{"formula": "TiTaCN", "sg": "P4/mmm", "xc": "PBE", "Debye temperature from elastic constants [K]": 660.5}
{"formula": "orthorhombic Mg3SSe2", "sg": "Imm2", "xc": "PBEsol", "Debye temperature from elastic constants [K]": 269.1}
{"formula": "CSi2N4", "sg": "P21/m", "xc": "PET-OMAD-S (machine-learned potential)", "Debye temperature from elastic constants [K]": 986.7}
{"formula": "trigonal Cd2MgSeTe2", "sg": "P3m1", "xc": "PBE", "Debye temperature from elastic constants [K]": 175.2}
{"formula": "tetragonal ScAlP2", "sg": "P4/mmm", "xc": "PBEsol", "Debye temperature from elastic constants [K]": 538.9}
{"formula": "tetragonal Rb4HCl3", "sg": "P4/mmm", "xc": "PBEsol+D3", "Debye temperature from elastic constants [K]": 175.5}
{"formula": "Al2InN3", "sg": "Immm", "xc": "PBE", "Debye temperature from elastic constants [K]": 727.9}
{"formula": "rhombohedral Au3Zn", "sg": "R-3m", "xc": "PBEsol", "Debye temperature from elastic constants [K]": 183.4}
{"formula": "orthorhombic In2Al2P3Sb", "sg": "Cmm2", "xc": "PET-OMAD-S (machine-learned potential)", "Debye temperature from elastic constants [K]": 307.3}
{"formula": "tetragonal TiZrC2", "sg": "P4/mmm", "case": "fixed TiTaC2 cell", "xc": "PBE", "Debye temperature from elastic constants [K]": 849.2}
{"formula": "L12 Pt3Fe", "sg": "Pm-3m", "xc": "PW91", "remark": "not the ground state", "Debye temperature from elastic constants [K]": 281.6}
{"formula": "monoclinic In2Al2P3As", "sg": "Pm", "xc": "MACE-MPA-0 (machine-learned potential)", "Debye temperature from elastic constants [K]": 337.7}
{"formula": "monoclinic YAlN2", "sg": "C2/m", "xc": "PBE", "Debye temperature from elastic constants [K]": 512.8}
{"formula": "trigonal TaWC", "sg": "P3m1", "xc": "r²SCAN", "Debye temperature from elastic constants [K]": 462.9}
{"formula": "dhcp Pd", "sg": "P63/mmc", "xc": "WC", "Debye temperature from elastic constants [K]": 262.9, "lab value": "Pd (Fm-3m): Debye temperature 275 K (from elastic constants, elastic constants extrapolated to 0 K)"}
{"formula": "tetragonal In2ClBr", "sg": "P4/mmm", "xc": "WC", "Debye temperature from elastic constants [K]": 156.0}
{"formula": "trigonal Zn2SeTe", "sg": "P3m1", "xc": "LDA", "Debye temperature from elastic constants [K]": 252.6}
{"formula": "GaAl2AsSb2", "sg": "Imm2", "xc": "PET-OMat-S (machine-learned potential)", "Debye temperature from elastic constants [K]": 289.9}
{"formula": "NbWC", "sg": "P3m1", "xc": "PBEsol", "Debye temperature from elastic constants [K]": 506.8}
{"formula": "wurtzite GaAs", "sg": "P63mc", "xc": "PBEsol", "Debye temperature from elastic constants [K]": 330.1, "lab value": "GaAs (zincblende, F-43m): Debye temperature 344 K (300 K)"}
{"formula": "GaAlSb2", "sg": "P-4m2", "xc": "LDA", "Debye temperature from elastic constants [K]": 274.1}
{"formula": "trigonal ScInAlN3", "sg": "P3m1", "xc": "LDA", "Debye temperature from elastic constants [K]": 713.4}
{"formula": "rocksalt ZnTe", "sg": "Fm-3m", "xc": "PET-OMat-S (machine-learned potential)", "Debye temperature from elastic constants [K]": 232.5, "lab value": "ZnTe (F-43m): Debye temperature 220 K"}
{"formula": "tetragonal HfGeO4", "sg": "P-42_1m", "xc": "r²SCAN", "Debye temperature from elastic constants [K]": 585.9}